With PET-OMat-S (machine-learned potential), we obtain for CuCdSn2Sb4 in I-4, no. 82 a bulk modulus of 41 GPa.
Calculations on Ba2ZnSbO6 in Fm-3m, no. 225 with GGA-PBEsol yield a bulk modulus of 114 GPa.
With MACE-MPA-0 (machine-learned potential), we obtain for MgSc2ZrO in P4/mmm, no. 123 a bulk modulus of 102 GPa.
With r2SCAN meta-GGA, we obtain for Y4AsTe3 in Cmmm, no. 65 a bulk modulus of 66 GPa.
With PET-MAD-S 1.6 (machine-learned potential), we obtain for InGa6Sb5As2 in R3m a bulk modulus of 52 GPa.
With SevenNet-l3i5 (machine-learned potential), we obtain for Nb6NiAu in Pm-3 a bulk modulus of 190 GPa.
Experiment gives ScAlO3 (orthorhombic perovskite, Pnma) a bulk modulus of 232 GPa (298 K). Calculations on scandium aluminate (ScAlO3) in R-3, no. 148 with r2SCAN meta-GGA yield a bulk modulus of 217 GPa.
With HISS, we obtain for YCuOTe in P4/nmm, no. 129 a bulk modulus of 81 GPa.
Measurements on Ir0.5Pt0.5 (fcc solid solution, Fm-3m) find a bulk modulus of 321 GPa (300 K, synchrotron XRD in diamond anvil cell). Calculations on IrPt in P4/nmm with GGA-PBEsol yield a bulk modulus of 330 GPa.
With GGA-PBEsol, we obtain for In2AlGaS2Te2 in Pm, no. 6 a bulk modulus of 30 GPa.
With GGA-PBEsol, we obtain for CsRbLiGaH6 in P3m1, no. 156 a bulk modulus of 20 GPa.
With r2SCAN meta-GGA, we obtain for In3As2S in P-3m1, no. 164 a bulk modulus of 72 GPa.
With GGA-PBEsol, we obtain for Ti5Au in Cmmm a bulk modulus of 135 GPa.
With PET-OMAD-S (machine-learned potential), we obtain for PbMg2H6 in P4/mmm, no. 123 a bulk modulus of 44 GPa.
With GGA-PBEsol, we obtain for MgHg6Te7 in R3m, no. 160 a bulk modulus of 41 GPa.
Calculations on Mo6GeSi in Pm-3 with GGA-PBEsol yield a bulk modulus of 263 GPa.
With HSE06 hybrid DFT, we obtain for Gd3GaO in Pm-3m, no. 221 (remark: not the ground state) a bulk modulus of 78 GPa.
With PET-OMAD-S (machine-learned potential), we obtain for MgCd3Te3Se in R3m, no. 160 a bulk modulus of 40 GPa.
With PET-MAD-S 1.6 (machine-learned potential), we obtain for Be2CdZnSe2S2 in C2 a bulk modulus of 72 GPa.
Calculations on Zn2SnGeO6 in R3, no. 146 with SevenNet-0+D3(BJ) (machine-learned potential) yield a bulk modulus of 160 GPa.
Calculations on Ta2CrRu in P4/mmm with SevenNet-0 (machine-learned potential) yield a bulk modulus of 257 GPa.
Calculations on CsNaSe in P-6m2 with HSE06 hybrid DFT yield a bulk modulus of 17 GPa.
Calculations on TaVGe in P-62m with MACE-MPA-0 (machine-learned potential) yield a bulk modulus of 195 GPa.
With GGA-PBEsol, we obtain for Nb2Fe in P-3m1, no. 164 a bulk modulus of 215 GPa.
Calculations on NaAgCdGeSe4 in I-4, no. 82 with PET-MAD-S 1.6 (machine-learned potential) yield a bulk modulus of 37 GPa.
With GGA-PBEsol, we obtain for CdRuNiPb in F-43m, no. 216 a bulk modulus of 146 GPa.
With GGA-PBEsol, we obtain for RhCu2Al4 in I4/mmm, no. 139 a bulk modulus of 137 GPa.
With GGA-PBEsol, we obtain for In5PAs2Sb2 in Imm2 a bulk modulus of 51 GPa.
Calculations on Rb2VCl3F in Immm with CHGNet 0.3.0 (machine-learned potential) (remark: not the ground state) yield a bulk modulus of 21 GPa.
With MACE-MPA-0 (machine-learned potential), we obtain for CsRbGa2O4 in I-4 a bulk modulus of 61 GPa.
Calculations on KMg4Sb3 in R-3m with MACE-MPA-0+D3(BJ) (machine-learned potential) yield a bulk modulus of 31 GPa.
Calculations on TiSn3Se8 in P2/m, no. 10 with rVV10 yield a bulk modulus of 37 GPa.